Benchmark for pyrite-type AuSb2

Debye temperature: measured: 152 K (from 197Au recoil-free fraction, Mössbauer recoil-free fraction) | calculated: r2SCAN 200 K; PBEsol 196.1 K; PET-OMAD-S (machine-learned potential) 180.3 K
Superconducting temperature: measured: 0.58 K | calculated: r2SCAN 0.12 K; anisotropic Eliashberg theory in PBEsol 0.3 K; PBEsol + SOC 0.3 K; r²SCAN, by Allen and Dynes formula 0.15 K; r²SCAN, by McMillan's formula 0.15 K; PBEsol + SOC, by Allen and Dynes formula 0.36 K; isotropic Eliashberg theory in PBEsol 0.2 K; PBEsol + SOC, by McMillan's formula 0.36 K
Volume: measured: 24.60 Å³/atom (diffraction) | calculated: PBE 25.99 Å³/atom; PBEsol 24.74 Å³/atom; vdW-DF2 29.81 Å³/atom; PET-OMAD-S (machine-learned potential) 24.76 Å³/atom; r2SCAN 25.45 Å³/atom; PET-MAD-S 1.6 (machine-learned potential) 25.7 Å³/atom; PET-OMat-S (machine-learned potential) 25.79 Å³/atom; LDA 24.8 Å³/atom; revTPSS 24.75 Å³/atom; MACE-MPA-0 (machine-learned potential) 25.99 Å³/atom; optB86b-vdW 25.56 Å³/atom; r²SCAN+rVV10 25.06 Å³/atom
Density: measured: 9.98 g/cm³ (cubic) | calculated: optB86b-vdW 9.54 g/cm³; PBE 9.382 g/cm³; r2SCAN 9.58 g/cm³; r²SCAN+rVV10 9.73 g/cm³; LDA 10.06 g/cm³; PBEsol 9.855 g/cm³
Lattice constant a: measured: 6.64 Å (C2 (pyrite type)); 6.65 Å (C2 (pyrite type), diffraction); 6.66 Å (cP12) | calculated: PBE 6.781 Å; PBEsol 6.671 Å; r2SCAN 6.731 Å; LDA 6.625 Å
Band gap: measured: 0 eV (a metal, no gap) | calculated: revTPSS 0.00 eV; optB86b-vdW 0.00 eV; WC 0.00 eV; LDA 0.00 eV; PBE 0.00 eV; PW91 0.00 eV; r²SCAN+D4 0.00 eV; vdW-DF2 0.00 eV; PBE+D4 0.00 eV; r²SCAN+rVV10 0.00 eV; PBEsol 0.00 eV; LDA (VWN) 0.00 eV; r2SCAN 0.00 eV; revPBE 0.00 eV